Li2Fe2Mo3O12 (Pbcn): theory against experiment

### Volume
| source | value | notes |
|---|---|---|
| r²SCAN+U | 15.11 Å³/atom | calculated |
| lab | 15.06 Å³/atom | diffraction |